Benchmark for Rb4CdCl6 (R-3c)

### Formation energy
| source | value | notes |
|---|---|---|
| r2SCAN+rVV10 | -2.093 eV/atom | calculated |
| r2SCAN meta-GGA | -2.03 eV/atom | calculated |
| experiment | -2180 kJ/mol, or -2.054 eV per atom | formation enthalpy, by solution calorimetry |

### Lattice constant a
| source | value | notes |
|---|---|---|
| HSE06 hybrid DFT | 12.62 Å | calculated |
| experiment | 12.442 Å | diffraction |
| experiment | 12.439 Å | K4CdCl6 type |

### Volume
| source | value | notes |
|---|---|---|
| r2SCAN+rVV10 | 30.86 Å³/atom | calculated |
| r2SCAN meta-GGA | 31.99 Å³/atom | calculated |
| experiment | 31.61 Å³/atom | diffraction |

### Lattice constant c
| source | value | notes |
|---|---|---|
| HSE06 hybrid DFT | 15.71 Å | calculated |
| experiment | 15.564 Å | diffraction |